Calculated properties

1. MgZn3O4 (space group Pmc2_1): BEEF-vdW calculated max. energy gap near EF 1.533 eV, calculated HOMO-LUMO gap 1.533 eV; vs experimental value: MgZn3O4 (alloy, P63mc): band gap = 3.83 eV (film, optical absorption)
2. MgCoO3 (space group R-3), (0001) surface, 4.5 Å film: optPBE-vdW calculated energy band gap 0.00 eV
3. bixbyite In2O3 (space group Ia-3): evGW@r2SCAN calculated max. energy gap near EF 2.278 eV, calculated HOMO-LUMO gap 2.278 eV; vs experimental value: band gap = 2.9 eV (bixbyite, direct)
4. Ge5Si (space group P21/m), (001) surface, 9.7 Å film, hydrogen-capped: optB88-vdW calculated energy band gap 0.69 eV
5. HfAuAg, film with its surfaces parallel to the (110) planes, ≈8-Å-thick layer: HISS average DOS within approximately ±0.2 eV of the Fermi level 0.383 states/eV per atom
6. (101) Ti2Ge surface (space group I4/mcm), thickness t = 7.8 Å: MACE-MPA-0 (machine-learned potential) surface energy 1.67 J/m2
7. Ta2Ti3C5 (space group Immm): DFT-r2SCAN lattice parameter along the a axis 3.102 Å, cell parameter along the b axis 4.387 Å, lattice parameter c 15.51 Å, volumetric mass density 8.901 g/cc, ⟨dNN⟩ 2.182 Å, shortest interatomic distance 2.166 Å
8. Ca6Sn2O (space group Fm-3m), Pb replacing Sn, on 1 of 8 sublattice sites: DFT-PBEsol calculated HOMO-LUMO gap 0.138 eV
9. Hf3AuN (space group Pm-3m): DFT (LDA) average DOS within approximately ±0.4 eV of the Fermi level 0.547 states/eV per atom
10. (010) Au3GeSb surface (space group P-1), thickness t = 12.4 Å: DFT-r2SCAN (remark: doubtful) surface energy 0.39 J/m2
11. (11-20) HgZn4Se2Te3 surface (space group R3m), thickness t = 8.5 Å: DFT-HSE06 VBM depth below vacuum 5.80 eV
12. HfZrTi2Si8 (space group Pmm2), neutral Zr-on-Hf antisite, 48-atom simulation cell, with respect to the elemental phases: DFT-r2SCAN formation energy E_f -0.27 eV
13. (110) Mg2AuAg surface (space group Fm-3m), thickness t = 11.5 Å: DFT-PBEsol surface energy 0.98 J/m2
14. (100) AuAg2In surface (space group I4/mmm), thickness t = 4.1 Å: DFT-PBEsol calculated energy band gap 0.00 eV
15. KNaPuCl6 (space group Cm): DFT-PBEsol (remark: doubtful: the cell and its end members may not have kept one structure) enthalpy of mixing ΔH_mix from the C2/m end members K2PuCl6 and Na2PuCl6 8.487 meV/atom
16. ZnSbI (space group Cmcm): DD-RSH-CAM calculated max. energy gap near EF 1.504 eV, calculated HOMO-LUMO gap 1.504 eV
17. Hf3Zr2VN6 (space group P4mm), neutral N vacancy defect (site 4 of 6), 48-atom simulation cell: DFT-r2SCAN (remark: not the ground state; doubtful) net magnetic moment of the simulation cell (spin only) 8.572 μB
18. TaMoCuAl8 (space group Cm), neutral Al vacancy defect (next to 8 Al, 1 Mo and 3 Ta), 33-atom simulation cell, with respect to the elemental phases: r2SCAN-L (remark: doubtful: it includes the strain energy of another functional's geometry) formation energy E_f 2.25 eV
19. (100) FeIrPt6 surface (space group I4/mmm), thickness t = 5.8 Å: DFT-PBEsol magnetic moment 0.48 μ_B/atom
20. Ca2Pd3Ga (space group R-3m), Ta substituting for Ca, 25% Ta: WC average DOS within approximately ±0.4 eV of the Fermi level 0.666 states/eV per atom
21. Sr5CaO6 (space group C2/m): DFT-HSE06 formation enthalpy -2.79 eV atom⁻¹
22. Cs2KCdF6 (space group C2/m): DFT-PBEsol lattice parameter along the a axis 11.33 Å, cell parameter along the b axis 6.522 Å, lattice parameter c 6.574 Å
23. (100) WMo surface (space group P4/nmm), thickness t = 8.9 Å: HSE12s E_vac − EF 4.82 eV
24. (100) ScNiSi3 surface (space group Cmmm), thickness t = 3.8 Å: DFT-HSE06 calculated energy band gap 0.00 eV